Simulation summary

formula & space group & system & theory & remark & calculated band gap by G0W0 [eV] & measured \\
\hline
Cd(C6H4N5)2·2H2O & P21/c & - & G₀W₀@r2SCAN & - & 5.65 & - \\
Sr6CaSn(BO3)6 & R-3 & - & G₀W₀@r2SCAN & - & 7.07 & - \\
alpha-NbO$_2$ & I4$_1$/a, tetragonal & - & G₀W₀@r2SCAN & - & 1.27 & band gap 0.88 eV \\
Li$_3$AlGeO$_5$ & Pna2$_1$, orthorhombic & - & G₀W₀@r2SCAN & - & 7.60 & - \\
In$_2$(CN$_2$)$_3$ & R$\bar{3}$c, rhombohedral & - & G₀W₀@r2SCAN & - & 4.26 & - \\
LiSbF$_6$ & Fm$\bar{3}$m, cubic & - & G₀W₀@r2SCAN & - & 10.71 & - \\
Ca$_3$Ti$_2$O$_7$ & I4/mmm, tetragonal & atoms: as cut & G₀W₀@r2SCAN & - & 3.91 & Ca3Ti2O7 (Cmc21): band gap 3.94 eV (single crystal, 300 K, optical absorption) \\
Na$_2$Te$_4$O$_9$ & P$\bar{1}$, triclinic & - & G₀W₀@r2SCAN & - & 4.80 & - \\
AlGeTe & R-3m & - & G₀W₀@r2SCAN & - & 1.31 & - \\
ordered Ga$_{0.875}$Al$_{0.125}$P & F$\bar{4}$3m, cubic & - & G₀W₀@r2SCAN & - & 2.40 & - \\
MgZn$_2$Te$_3$ & Cc, monoclinic & - & G₀W₀@r2SCAN & - & 3.00 & - \\
Tl$_2$Hf(BO$_3$)$_2$ & R$\bar{3}$m, rhombohedral & - & G₀W₀@r2SCAN & - & 5.56 & - \\
Y2ZrO5 & C2/c & - & G₀W₀@r2SCAN & - & 5.38 & - \\
YIn(PO4)2 & I-4m2 & - & G₀W₀@r2SCAN & - & 6.51 & - \\
Mg$_3$Al$_{14}$O$_{24}$ & Cm, monoclinic & - & G₀W₀@r2SCAN & - & 8.04 & - \\
ordered Ga$_{0.5}$Al$_{0.5}$N & Pna2$_1$, orthorhombic & - & G₀W₀@r2SCAN & - & 4.94 & - \\
YO(NO3) & Pcca & - & G₀W₀@r2SCAN & - & 5.84 & - \\
KAg$_2$AsSe$_4$ & I$\bar{4}$2m, tetragonal & atoms: as cut & G₀W₀@r2SCAN & - & 0.84 & - \\
scheelite-type SrMoO$_4$ & - & - & G₀W₀@r2SCAN & - & 6.11 & - \\
perovskite LaScO$_3$ & - & - & G₀W₀@r2SCAN & - & 7.00 & band gap 6.0 eV (onset of optical conductivity) \\
ordered Ga$_{0.5}$Al$_{0.5}$Sb & P$\bar{4}$m2, tetragonal & - & G₀W₀@r2SCAN & - & 1.26 & - \\
RbBi$_5$Nb$_4$O$_{18}$ & Cm, monoclinic & - & G₀W₀@r2SCAN & - & 4.26 & - \\
Mg$_3$MoO$_6$ & R$\bar{3}$, rhombohedral & - & G₀W₀@r2SCAN & - & 4.40 & - \\
Sc$_2$GeTe$_4$ & C2/m, monoclinic & - & G₀W₀@r2SCAN & - & 0.87 & - \\
RaTiO3 & R3m & - & G₀W₀@r2SCAN & - & 4.61 & - \\
NaBi5Ta4O18 & Cm & - & G₀W₀@r2SCAN & - & 4.56 & - \\
ZnInAsSe & R3m, rhombohedral & - & G₀W₀@r2SCAN & - & 1.16 & - \\
AcGaO$_3$ & Pm$\bar{3}$m, cubic & - & G₀W₀@r2SCAN & - & 5.61 & - \\
NaTbSi$_2$O$_6$ & P$\bar{1}$, triclinic & - & G₀W₀@r2SCAN & 4f levels left out & 7.50 & - \\
α′-Ga$_2$S$_3$ & Cc, monoclinic & - & G₀W₀@r2SCAN & - & 3.38 & band gap 2.8 eV \\
tetragonal barium tetrafluorostannate & - & - & G₀W₀@r2SCAN & - & 6.04 & - \\
MgGa2SnN4 & I-42m & - & G₀W₀@r2SCAN & - & 2.66 & - \\